Calculated properties

With r2SCAN+rVV10, we obtain for Th3Bi2As [P-3m1] a net spin moment of 0.00 μ_B/atom. Calculations on Hf2N [P42/mnm] with r2SCAN+rVV10 yield a net spin moment of 0.00 μ_B/atom. Calculations on Sc3IrAg2 [P-3m1] with DFT-r2SCAN yield a net spin moment of 0.00 μ_B/atom. With DFT-r2SCAN, we obtain for Sc2CoCuSn2 [P-4m2] a net spin moment of 0.00 μ_B/atom. With DFT-HSE06, we obtain for Na2CrF4 [P2_1/c] (remark: the magnetic order is undecided) a net spin moment of 0.57 μ_B/atom. Calculations on MgGa2SnN4 [I-42m] with DFT-r2SCAN yield a net spin moment of 0.00 μ_B/atom. Calculations on Li6Au2Zn [P-3m1] with DFT-r2SCAN yield a net spin moment of 0.00 μ_B/atom. Calculations on MnZnSb [P21/m] with DFT-r2SCAN yield a net spin moment of 0.00 μ_B/atom. With DFT-r2SCAN, we obtain for RbGd2CuSe4 [Cmcm] a net spin moment of 0.00 μ_B/atom. Calculations on SrBe3O4 [P-62c] with DFT-r2SCAN yield a net spin moment of 0.00 μ_B/atom. Calculations on YZr2Ru3 [P4/mmm] with DFT-r2SCAN yield a net spin moment of 0.00 μ_B/atom. Calculations on ordered Hf0.5Zr0.5W2 [F-43m] with DFT-r2SCAN yield a net spin moment of 0.00 μ_B/atom. When NaGdGeO4 (Pnma) is measured, the saturation moment per atom is 1.01 μB (polycrystal, in a saturating field, 0.4 K, saturation magnetisation in fields up to 7 T). Calculations on NaGdGeO4 [Pnma] with DFT-r2SCAN (remark: the magnetic order is undecided) yield a net spin moment of 0.00 μ_B/atom. With DFT-r2SCAN, we obtain for YMn2B6 [Immm] a net spin moment of 0.00 μ_B/atom. Calculations on yttrium sulfide (Y2S3) [C2/m] with DFT-r2SCAN yield a net spin moment of 0.00 μ_B/atom. Calculations on Sc5Al2O2 [Imma] with DFT-r2SCAN yield a net spin moment of 0.00 μ_B/atom. With DFT-r2SCAN, we obtain for HfCuGa [P63/mmc] a net spin moment of 0.00 μ_B/atom. Calculations on NaSrSnNbO6 [F-43m] with HSEsol yield a net spin moment of 0.00 μ_B/atom. Calculations on Ca3GaAs3 [Pnma] with DFT-r2SCAN yield a net spin moment of 0.00 μ_B/atom. With DFT-r2SCAN, we obtain for K2Nb5O9 [P4/mmm] a net spin moment of 0.00 μ_B/atom. With DFT-r2SCAN, we obtain for Ba2InSbO6 [Fm-3m] a net spin moment of 0.00 μ_B/atom. With DFT-r2SCAN, we obtain for YAl3C3 [P6_3/mmc] a net spin moment of 0.00 μ_B/atom. With DFT-r2SCAN, we obtain for Zr5Bi [Cmmm] a net spin moment of 0.06 μ_B/atom. Calculations on samarium arsenate (SmAsO4) [I4_1/a] with DFT-HSE06 (remark: 4f moments left out) yield a net spin moment of 0.00 μ_B/atom.